Calculated properties

compound  symmetry  case  theory  result  expt.
Ta5NbC6  P-6  -  SevenNet-0 (machine-learned potential)  K0 306 GPa  -
CoCuNi  P3m1  -  optB88-vdW  calculated Eg 0.00 eV  -
ScAlO3  Cm  ε_biax = -2% in the (100) plane  rigid-ion Morse (force field)  volume per atom 11.1 A^3/atom  unstrained ScAlO3 (Pnma): volume = 9.30 Å³/atom (293 K, diffraction)
KCdVF7  Cmcm  -  PBE+U  largest single-site spin moment (m_max) 1.010 μB  -